Computed values

According to PBE+D4, the (010) Cs₂O₆BrCl surface [#8] (6.4 Å film) (remark: doubtful: it includes the strain energy of another functional's geometry) has a surface energy γ of 0.2 J/m².
According to PBE, N substituting for B in LaB12 [Fm-3m] (2.08% N) has a DOS near E_F (about ±0.4 eV) of 0.102 states/eV per atom.
At the PBE level, Sb substituting for Te (next to 6 Pb) in EuPb3Te4 [Pm-3m] (12.5% Sb) (remark: doubtful) shows a total spin magnetic moment of the cell of 13.09 μB.
At the r2SCAN level, the Zr_Hf defect in HfO₂ (hafnium(IV) oxide) [#61] (12.5% Zr) shows a calculated max. energy gap near E_F of 4.453 eV and a calculated HOMO-LUMO gap of 4.453 eV. In experiments on undoped HfO2 (phase not stated), the band gap is 5.8 eV.
According to LDA, the S_Zr[0] defect in a sheet of ZrS₂ (zirconium disulphide) (36-atom cell) has a calculated max. energy gap near E_F of 1.184 eV and a calculated HOMO-LUMO gap of 1.184 eV.
According to PBEsol, the Pd_Pt defect (5-fold site) in MoPt₂Si₃ [#26] (12.5% Pd) has a DOS near E_F (about ±0.4 eV) of 0.222 states/eV per atom.
At the rVV10 level, the V_Pb[0] defect in beta-plumbous oxide (32-atom cell) shows an average nearest-neighbor outward relaxation at the defect site of 0.484 Å and a maximum host-atom displacement Δr_max of 1.637 Å.
According to PET-OMAD-S (machine-learned potential), Sn₅SiGe₆ [#157] has a ΔH_f of 0.0 eV atom⁻¹.
At the PW91 level, the B_C defect (site 2 of 3) in Zr₈C₃N₅ [#8] (1 in 9) (remark: doubtful: it includes the strain energy of another functional's geometry) shows a ΔE_sub of 0.9 eV.
At the r2SCAN level, Cd₃MgSe₄ [#166] shows a DOS near E_F (about ±0.4 eV) of 0.090 states/eV per atom.
According to r2SCAN, TaNbTiVSe₈ [#2] has a calculated energy band gap of 0.0 eV.
According to WC, the Mg_In defect in In₂GaAlO₆ [#187] (25% Mg) has a calculated max. energy gap near E_F of 1.652 eV and a calculated HOMO-LUMO gap of 0.000 eV.
At the r²SCAN+D3(BJ) level, a two-dimensional (2D) nanosheet of TaS₂ (tantalum disulphide) [#166] (1 layer) shows an electron work function of 5.1 eV. Measurements on TaS2 (P63/mmc) find a work function of 5.6 eV.
According to r2SCAN, the (100) surface of Al5P3As2 [Imm2] (5.9 Å film) has an ionisation energy of 5.7 eV.
At the PBEsol level, the Mo_Nb[0] defect in NbMoN₂ [#187] (36-atom cell, from the pure elements) shows a formation enthalpy of 1.4 eV.
According to PBE, the (10-10) surface of Nb2C [P-3m1] (8.1 Å film) has a DOS near E_F (about ±0.2 eV) of 0.881 states/eV per atom.